Computed values

SnMgNd in Pnma, No. 62 by DFT (r2SCAN) => mass density 5.88 g/cc, E$_{hull}$ (compound itself excluded from the hull) 26 meV atom⁻¹, N(E$_F$) 0.45 per eV per atom
Sm2O3 in R-3c by r²SCAN, with faces that a learned potential relaxed and DFT didn't => E$_f$ (5 nm NP, from slabs relaxed by MLIP, not DFT) -3.526 eV/atom
Ge, doped with 10^20.22 cm⁻³ Ga and 10^20.3 cm⁻³ Sn, grown at 900 °C by VASP (PBEsol with hybrid band edges) => log10 p (cm^-3) 20.22, log10 of the compensating charge density in cm⁻³ 14.09, supersaturation Δμ -0.313 eV
NiMgCa in P$\bar{6}$2m, No. 189 by DFT (r2SCAN) => computed band gap 0.00 eV
trisodium orthonitrate in Pmn2$_1$, No. 31 by hybrid DFT (HSE06) => computed band gap 5.34 eV
TiNb in Pm-3m, (110) surface by DFT (r2SCAN) => E$_{surf}$ 2.02 J/m2
fourfold Cl beside Ti and Si in Y2O3 at Δμ(O) = −4 eV by our DFT code (r²SCAN, Freysoldt) => optical depth of the first trapped electron 2.75 eV, E$_b$ 0.400 eV
CrLiGeO$_4$ in Pmc2$_1$, No. 26 by r²SCAN+U => volume 9.4 Å^3/atom
defect chalcopyrite zinc gallium telluride by r²SCAN+rVV10 => magnetic moment per atom 0.00 Bohr magnetons per atom
Al$_4$BaLiO$_6$N in P6$_3$mc, No. 186 by hybrid DFT (HSE06) => computed band gap 6.53 eV
PdSiI$_4$ in I$\bar{4}$, No. 82 by hybrid DFT (HSE06) => computed minimum vertical gap between the valence and conduction bands 1.76 eV
W$_3$Si$_4$ in I4/mmm, No. 139 by DFT (r2SCAN) => volume 13.7 Å^3/atom
tetradymite-type Hf2PTe2 in R-3m by DFT (r2SCAN) => magnetic moment per atom 0.00 Bohr magnetons per atom
MgCs$_3$H$_5$ in P4/mmm, No. 123 by DFT (r2SCAN) => E$_f$ -0.30 eV/atom
boron nitride in P3$_1$12, No. 151 by r²SCAN+D4 => volume 9.0 Å^3/atom [expt.: BN (F-43m): volume = 5.91 Å³/atom (diffraction)]
Ag(100)|NiO|NiO|NiO at +0.2% strain by our DFT code (r²SCAN) => work function (WF) 3.81 eV, ordering energy 131 meV, film stress 5.90 N/m, work of separation 0.979 J/m2
NaBaRhSi in P4/nmm by r²SCAN+rVV10 => E$_f$ -0.65 eV/atom
HfNF in P21/c by DFT (r2SCAN) => modulus of rigidity 61 GPa, Young's modulus 162 GPa
VCrO$_5$ in Cm, No. 8, neutral oxygen vacancy, O-rich limit by r²SCAN+U => formation energy E$_f$ 1.22 eV
OsMg$_2$Si$_3$ in P6$_3$/mmc, No. 194 by DFT (r2SCAN) => mass density 6.07 g/cc, E$_{hull}$ (compound itself excluded from the hull) 26 meV atom⁻¹, cohesive energy 4.57 eV/atom, N(E$_F$) 0.20 per eV per atom
SiO2: α-quartz with 1 N, 2 Na and 2 H added, and 1 O removed, in charge state +1, structure 39364f by DFT (r2SCAN) => relative energy (starting structure = 0) 0.19 eV
Mg$_7$O$_8$H$_2$ in P$\bar{3}$m1, No. 164 by DD-RSH-CAM => computed band gap 8.37 eV
(110)-oriented InCe$_3$N surface in Pm$\bar{3}$m, No. 221 by DFT-PBE => vacuum work function 2.29 eV
TlRh$_6$Sb$_4$ in P$\bar{6}$m2, No. 187 by DFT (r2SCAN) => mass density 10.82 g/cc, E$_{hull}$ (compound itself excluded from the hull) 51 meV atom⁻¹, cohesive energy 4.44 eV/atom, N(E$_F$) 0.45 per eV per atom